Calculated properties

crystal; space group; case; theory; remark; result; experiment
SnSi3C2Ge2; P3m1; -; PET-OMAD-S (machine-learned potential); -; elastic stiffness c44 49.35 GPa; -
Mn3SnN; P-4m2; -; DFT-PBEsol; doubtful: it includes the strain energy of another functional's geometry; enthalpy of formation -0.27 eV atom⁻¹; -
MgCdGe2O6; R3; -; PET-OMAD-S (machine-learned potential); without LO-TO splitting; highest Γ-point phonon frequency 675 cm-1; -
As2YB3N6; P3m1; -; PBE+D3(BJ); -; theoretical bandgap energy 0.00 eV; -
CaN2; I4/mmm; -; PET-OMAD-S (machine-learned potential); -; V/N 12.4 Å³/atom; -
InAlN2; Pmn2_1; under 4.5 GPa pressure; HSE03; -; theoretical E_g^dir 1.961 eV; Al0.5In0.5N (alloy, wurtzite, P63mc): optical gap 2.56 eV (film, sputtered on sapphire, degenerate n-type 10^20-10^21 cm-3, Burstein-Moss shifted)
In3GaSe3S; P3m1; -; PET-OMat-S+D3(BJ) (machine-learned potential); -; lowest optical-branch frequency at the BZ center (negative for an imaginary mode) 18.21 cm-1; -
Co3Ir; P4/mmm; -; DFT-PBEsol; -; theoretical bandgap energy 0.00 eV; -
tetragonal CsO2; I4/mmm; at 4 GPa; DFT-PBEsol; without LO-TO splitting; highest Γ-point phonon frequency 1202 cm-1; CsO2 (I4/mmm) at ambient pressure: highest zone-centre phonon 1137 cm⁻¹ (300 K, Raman)
NaNbS2; P6_3/mmc; -; DFT-PBE; -; V/N 18.0 Å³/atom; volume 17.81 Å³/atom (diffraction)
w-BN; P63mc; +0.5% uniaxial strain along [0001]; DFT-PBEsol; -; "a 2.542 angstrom; cell parameter along the c axis 4.226 angstrom; ρ 3.486 g/cc; average nearest-neighbor distance ⟨d_NN⟩ 1.560 angstrom; shortest bond length from N to its first coordination sphere 1.560 angstrom; distance from N to its farthest first-shell neighbor 1.582 angstrom"; "unstrained BN (w-BN, P63mc): a = 2.55, c = 4.213 Å (298 K, X-ray structural analysis); unstrained BN (wurtzite, P63mc): density 3.48 g/cm³ (300 K)"
CaYMn2O6; Pmn21; -; PBE+U; -; net magnetic moment μ 0.70 μ_B/atom; -
ZnMnTe2; Pmmm; (010) in-plane biaxial strain of +0.75%; DFT-PBEsol; -; V/N 22.6 Å³/atom; -
germanium phosphide; -; two-dimensional (2D) nanosheet, under an in-plane biaxial strain of -1.2%; PET-OMat-S (machine-learned potential); -; "strain energy 2.630 meV atom⁻¹; mean normal membrane stress (tension positive) -1.144 N/m"; -
cubic potassium trifluorozincate; -; ε = +2% along [001], all other strain components zero; PET-OMat-S (machine-learned potential); -; "strain energy 1.880 meV atom⁻¹; uniaxial normal stress (compression negative) 2.080 GPa"; -
TiMo; Cmmm; -; DFT-r2SCAN; -; "average DOS within approximately ±0.2 eV of the Fermi level 1.137 states/eV per atom; average electron speed at the Fermi level 4.523 10⁵ m/s"; -